Mg2Cd5STe6 (R3m), ε_biax = +1.2% in the (0001) plane by PET-MAD-S 1.6 (machine-learned potential) (remark: without LO-TO splitting) => highest-frequency Γ mode without LO–TO splitting 356 cm-1
Cd3Hg2Zn3S8 (P3m1), ε_biax = -2% in the (0001) plane by Stillinger-Weber (force field) (remark: without LO-TO splitting) => highest-frequency Γ mode without LO–TO splitting 456 cm-1
1T-TiS2 (P-3m1) by r2SCAN+D3(BJ) (remark: without LO-TO splitting) => highest-frequency Γ mode without LO–TO splitting 380 cm-1
AlBNP (Pmm2), ε_biax = -2% in the (010) plane by PBEsol (remark: without LO-TO splitting) => highest-frequency Γ mode without LO–TO splitting 824 cm-1
Al3P2As (Imm2) by GFN1-xTB (tight binding) (remark: without LO-TO splitting) => highest-frequency Γ mode without LO–TO splitting 402 cm-1
Lu2ZnTiO6 (R-3) by PBEsol (remark: without LO-TO splitting) => highest-frequency Γ mode without LO–TO splitting 701 cm-1
MoMnFeAl (P4mm), (100) biaxial strain, ε∥ = +3.6%, ε⊥ = 0 by r2SCAN (remark: without LO-TO splitting) => highest-frequency Γ mode without LO–TO splitting 336 cm-1
CsSrH2F (P4/mmm) by PBEsol (remark: without LO-TO splitting) => highest-frequency Γ mode without LO–TO splitting 1059 cm-1
CuAgHgSnS4 (I-4) by LDA (remark: without LO-TO splitting) => highest-frequency Γ mode without LO–TO splitting 334 cm-1
Ga5P2As3 (I-4m2) by r2SCAN (remark: without LO-TO splitting) => highest-frequency Γ mode without LO–TO splitting 364 cm-1
Mg2In2Se5 (P-3m1) by rev-vdW-DF2 (remark: without LO-TO splitting) => highest-frequency Γ mode without LO–TO splitting 288 cm-1
dinitrogen monoxide (N2O) (Pnma) by HSE06+D3(BJ) (remark: without LO-TO splitting) => highest-frequency Γ mode without LO–TO splitting 2403 cm-1
ReAlPb (I4mm) by SOGGA (remark: without LO-TO splitting) => highest-frequency Γ mode without LO–TO splitting 326 cm-1
In3BSb4 (I-42m) by HSE06 (remark: without LO-TO splitting) => highest-frequency Γ mode without LO–TO splitting 523 cm-1
montroydite (mercury oxide), ε_biax = -1% in the (001) plane by PBEsol+D3(BJ) (remark: doubtful: it relaxed to a cell whose proportions differ from the given one's by over 8%; without LO-TO splitting) => highest-frequency Γ mode without LO–TO splitting 444 cm-1
tetragonal yttrium disilicide, uniaxial strain ∥ [100]: -3% by HSE06 (remark: without LO-TO splitting) => highest-frequency Γ mode without LO–TO splitting 456 cm-1
MgPb2ZnTe4 (R3m) by r2SCAN (remark: without LO-TO splitting) => highest-frequency Γ mode without LO–TO splitting 259 cm-1
K2CaH3F (Immm), ε_biax = -1% in the (001) plane by PBEsol (remark: without LO-TO splitting) => highest-frequency Γ mode without LO–TO splitting 1327 cm-1
Ca2PF (Pmmn), ε_biax = +1% in the (001) plane by PBEsol (remark: without LO-TO splitting) => highest-frequency Γ mode without LO–TO splitting 333 cm-1
BaMgAg2 (R-3m) by r2SCAN (remark: without LO-TO splitting) => highest-frequency Γ mode without LO–TO splitting 230 cm-1
elemental chlorine (Cl) (P21/c) by HSE06+D3 (remark: doubtful: it relaxed to a cell whose proportions differ from the given one's by over 8%; without LO-TO splitting) => highest-frequency Γ mode without LO–TO splitting 559 cm-1 [measured: Cl (Cmce): highest zone-centre phonon = 540 cm⁻¹ (15 K, Raman spectroscopy)]
RbNa2TaSe4 (I-42m) by PBEsol (remark: without LO-TO splitting) => highest-frequency Γ mode without LO–TO splitting 271 cm-1
Al3B2As5 (Imm2), -1.5% biaxial strain in the (100) plane by PET-MAD-S 1.6+D3(BJ) (machine-learned potential) (remark: without LO-TO splitting) => highest-frequency Γ mode without LO–TO splitting 625 cm-1
TiTaWMo (Pmmm) by EAM (force field) (remark: without LO-TO splitting) => highest-frequency Γ mode without LO–TO splitting 279 cm-1